Calculated properties

ordered Cd0.75Zn0.25Te in R3m by Stillinger-Weber (force field) → lowest zone-center optical phonon frequency (negative if imaginary) 34.43 cm⁻¹
Sn5InAg in P4/mmm by r2SCAN meta-GGA → crystallographic density Dx 7.121 g/cm^3, mean nearest-neighbour distance 3.198 Å, unit-cell edge length a 4.593 Å, lattice parameter c 9.023 Å, d_avg (Sn site to first-shell neighbours) 3.243 Å
In2Ta3Se6 in R32 by PET-MAD-S 1.6 (machine-learned potential) → G_Hill 23.66 GPa, Hill Young's modulus EH 59.38 GPa, elastic tensor component C11 112.5 GPa, elastic tensor component C12 25.44 GPa, elastic tensor component C13 16.34 GPa, elastic tensor component C33 50.89 GPa
C12H12O4 in C2/m, 4.5 GPa by SCAN+rVV10 → average volume per atom 7.1 A^3/atom; vs experiment: C12H12O4 (C2/m) at ambient pressure: volume = 9.20 Å³/atom (293 K, diffraction)
CuCr2S4 in I41/amd, +1% biaxial strain in the (001) plane by DFT (PBEsol) → magnetization M 0.72 μB/atom; vs experiment: unstrained CuCr2S4 (spinel, Fd-3m): saturation moment per atom = 0.657 μB (4.5 K)
ScAuO2 in R-3m, in the AgScO2 lattice by r²SCAN+D3(BJ) → computed bandgap 1.89 eV
NpSi2 in C2/c, +1.5% biaxial strain in the (001) plane by DFT (PBEsol) → electronic density of states near the Fermi level (within about 0.4 eV) 1.870 states/eV per atom, total energy per atom referenced to zero strain 5.338 meV per atom, mean in-plane stress (negative in compression) 2.880 GPa
Ru2AgCu5 in P3m1, -1.5% uniaxial strain along [0001] by r2SCAN meta-GGA → average volume per atom 12.9 A^3/atom
AlAu2 in C2/c by r2SCAN meta-GGA → average volume per atom 16.8 A^3/atom
C3HClTe3 in P2_1/c, 4 GPa by r²SCAN+rVV10+SOC → electron effective mass 0.93 m_e
VO2 (vanadium dioxide) in Pnma by DFT (PBEsol) → magnetization M 0.33 μB/atom
Ba6K3SbAs2O3 in C2/m by r2SCAN meta-GGA → average volume per atom 29.4 A^3/atom
Mn2Gd2O7 in C2/m by HSE06 hybrid DFT → magnetization M 1.82 μB/atom
ordered Ba0.75Sr0.25CuO2 in Cm by r2SCAN meta-GGA → shortest Cu–neighbor distance in the first coordination shell 1.864 Å
GaNi2Pt in I-4m2, 2.5 GPa by DFT (PBEsol) → average volume per atom 12.2 A^3/atom
CoNbSe2 in P-4m2, +1.2% isotropic strain within the (001) plane by DFT-LDA → magnetization M 0.03 μB/atom
Ta5WRu6 in Immm by SevenNet-l3i5 (machine-learned potential) → average volume per atom 16.1 A^3/atom
HgMg4S5 in I-4 by DFT (PBEsol) → average volume per atom 23.0 A^3/atom
Ag3P11 in Cm by HSE06 hybrid DFT → average volume per atom 20.6 A^3/atom; vs experiment: volume = 20.31 Å³/atom (diffraction)
SrBaSbCl in R3m by SevenNet-0 (machine-learned potential) → elastic tensor component C44 25.39 GPa, ν_VRH 0.326, polycrystalline longitudinal sound velocity 3.740 km s⁻¹, speed of sound (shear waves, polycrystal) 1.901 km s⁻¹, elastic Debye temperature θD 187.8 K
Bi2NiMn6 in P-62m, -3% isotropic strain within the (10-10) plane by r2SCAN meta-GGA → magnetization M 0.05 μB/atom
Ga2In4P5As in P3m1 by GW (G0W0@r²SCAN) → computed direct gap Eg,dir 0.951 eV
Pb2CN2Cl2 in C2/m by DFT (PBEsol) → speed of sound (shear waves, polycrystal) 1.582 km s⁻¹, elastic Debye temperature θD 192.4 K
L12 yttrium trialuminide by r2SCAN meta-GGA → electronic density of states near the Fermi level (within about 0.2 eV) 0.277 states/eV per atom, ⟨vF⟩ 8.927 10⁵ m/s
Ta3GeN in Cmcm by PET-OMat-S (machine-learned potential) → G_Hill 79.05 GPa, Hill Young's modulus EH 211.9 GPa, ν_VRH 0.340, polycrystalline longitudinal sound velocity 4.761 km s⁻¹, speed of sound (shear waves, polycrystal) 2.343 km s⁻¹, elastic Debye temperature θD 321.1 K
CrO2Cl2 in P2_1, 1.5 GPa by rev-vdW-DF2 → average volume per atom 18.8 A^3/atom
Al2Cd2S2Se3 in P-3m1, in the Mg2Al2S2Se3 lattice by HSE06+D3(BJ) → computed bandgap 1.44 eV
AgSbF4 in P4/mmm by TASK → electron effective mass 0.55 m_e
C10H10F6ClN2P in C2/m, shear strain of +1.5% between the [100] and [010] directions by HSE06+D3 → directionally averaged hole effective mass (harmonic mean) 7.354 m_e, total energy per atom referenced to zero strain 0.051 meV per atom, shear stress 0.016 GPa
Ni2W in Cmcm, -2% isotropic strain within the (001) plane by MACE-MPA-0 (machine-learned potential) → average volume per atom 12.2 A^3/atom
Fe3Pt2Mn3 in R-3m by MACE-MPA-0 (machine-learned potential) (remark: not the ground state) → heat of formation -0.08 eV per atom
In3CuZr4 in P4/mmm by r²SCAN+SOC → average volume per atom 20.7 A^3/atom